First-principles data

[PET-OMat-S (machine-learned potential)] La3Cu4In4 (I-43m): longitudinal speed of sound in a polycrystal = 3.661 km/s, transverse speed of sound in a polycrystal = 1.800 km/s, elastic Debye temperature = 210.2 K
[optPBE-vdW] Mg3Sc2O6 (R3m) (remark: doubtful: it includes the strain energy of another functional's geometry): formation energy = -3.3 eV per atom
[HSE] CaIrAu (Imma): formation energy = -0.4 eV per atom
[r²SCAN+D3(BJ)-ATM+SOC] C4N5Se3 (P-1), lattice parameters set to C4N5S3 values: calculated band gap = 0.0 eV
[r²SCAN] CsHfI3 (P6_3/mmc): density of states within about 0.2 eV of the Fermi level = 0.538 states/eV per atom
[PET-OMat-S (machine-learned potential)] AuAgSn4 (P4/mmm): formation energy = -0.1 eV per atom
[HSE] Ti3Pd5 (P4/mmm), +2.4% [100] uniaxial strain, lateral dimensions fixed: density of states within about 0.2 eV of the Fermi level = 0.469 states/eV per atom, energy relative to the unstrained cell = 5.770 meV/atom, uniaxial stress, positive in tension = 4.957 GPa
[optB88-vdW] Cs2UO4 (I4/mmm), +2.25% biaxial strain in the (001) plane: energy relative to the unstrained cell = 9.018 meV/atom, mean in-plane stress, positive in tension = 3.121 GPa
[PBEsol+DMFT] CoNiW2P4 (P-3m1): largest lasting moment of a d shell in the paramagnet = 0.086 μB, largest instantaneous moment of a d shell = 1.310 μB, mass enhancement of the quasiparticles = 1.119
[SCAN] CaCuO2 (P4/mmm): density of states within about 0.2 eV of the Fermi level = 0.172 states/eV per atom, mean Fermi velocity = 6.839 10⁵ m/s
[DFT-LDA] MnGe (P6/mmm), spins ferromagnetic: density of states within about 0.4 eV of the Fermi level = 0.690 states/eV per atom, spin polarisation near the Fermi level = 19.14 %, largest spin moment on one atom = 2.079 μB [observed: MnGe (B20 cubic, P213): ordered moment 1.83 μB (for Mn, 10 K, neutron powder diffraction)]
[EAM (force field)] Mo4Al (I4/m): volume = 16 Å³ per atom
[r²SCAN] ZrWGe2Si2 (C2/m), at 2.5 GPa: density of states within about 0.2 eV of the Fermi level = 0.292 states/eV per atom
[HSE12s] Sr2HfNbSe6 (P4/mmm) (remark: doubtful: the k-mesh, or the interpolation on it, may be too coarse): density of states within about 0.2 eV of the Fermi level = 0.145 states/eV per atom
[GGA-PBEsol] InAl5B2N8 (P3m1): mean electron effective mass = 0.69 electron masses
[MACE-MPA-0+D3(BJ) (machine-learned potential)] BeMg3SeTe3 (Amm2): lowest optical phonon at the zone centre (negative if imaginary) = 44.36 cm⁻¹
[MACE-MPA-0 (machine-learned potential)] Nb2V2B3 (C2/m): volume = 12 Å³ per atom
[HSE] BaLaS2F (P4/nmm), on the lattice of BaLaSe2F: calculated band gap = 1.7 eV
[GGA-PBEsol] NaInAs (C2/m), +0.5% biaxial strain in the (001) plane: lattice constant a = 10.93 Å, lattice constant b = 4.133 Å, lattice constant c = 7.588 Å, density = 4.778 g/cm³, mean distance to the nearest neighbour = 2.809 Å, shortest distance from In to its first shell of neighbours = 2.708 Å
[r²SCAN] Ta6FeAlGa (P-6), +1% uniaxial strain along [0001]: lattice constant a = 7.227 Å, lattice constant c = 3.301 Å, density = 13.77 g/cm³, mean distance to the nearest neighbour = 2.615 Å, shortest distance from Fe to its first shell of neighbours = 2.459 Å, longest distance from Fe to its first shell of neighbours = 2.459 Å
[r²SCAN] MgSc2Pb2 (P4/mbm): formation energy = -0.4 eV per atom
[r²SCAN+D3(BJ)] C6H14N4O4Te2 (P-1) (remark: doubtful): hole mass (harmonic mean over directions) = 1.423 m_e
[MACE-MPA-0 (machine-learned potential)] Sc3Sb2Te (P-3m1), lattice parameters set to Y3Sb2Te values: elastic constant C44 = 19.56 GPa, Poisson's ratio (Hill average) = 0.212, longitudinal speed of sound in a polycrystal = 3.525 km/s, transverse speed of sound in a polycrystal = 2.131 km/s, elastic Debye temperature = 225.9 K
[HSE06+D3] CAuClSe (Cmcm), -0.5% isotropic strain within the (010) plane: lattice constant a = 4.131 Å, lattice constant b = 17.19 Å, lattice constant c = 6.598 Å, density = 4.585 g/cm³, mean distance to the nearest neighbour = 1.856 Å, shortest distance from Au to its first shell of neighbours = 1.883 Å
[r²SCAN] MoSi3C4 (Fmm2), Amm2 order: calculated band gap = 0.0 eV
[EAM (force field)] WPt5 (P4/mmm), pressurized to 15 GPa: volume = 15 Å³ per atom
[vdW-DF2] CoAg6 (R-3m) (remark: doubtful: it includes the strain energy of another functional's geometry): formation energy = 0.3 eV per atom
[HSE] Zr2Ti2W3N7 (R3m), on the lattice of Zr2Ti2Cr3N7: density of states within about 0.4 eV of the Fermi level = 0.358 states/eV per atom
[GGA-PBEsol] ZrMnGe (I4/mmm), +1.5% uniaxial strain along [001]: lattice constant a = 3.737 Å, lattice constant c = 13.75 Å, density = 7.569 g/cm³, mean distance to the nearest neighbour = 2.572 Å, shortest distance from Zr to its first shell of neighbours = 2.727 Å, longest distance from Zr to its first shell of neighbours = 2.986 Å
[GGA-PBEsol] Rb2CaSe2O8 (R-3m): volume = 16 Å³ per atom
[HSE] La2Co2Ge (R-3m): formation energy = -0.1 eV per atom
[r²SCAN+D3(BJ)] C6H2Cl2O4 (P2_1/c), pressurized to 6 GPa: mean electron effective mass = 2.41 electron masses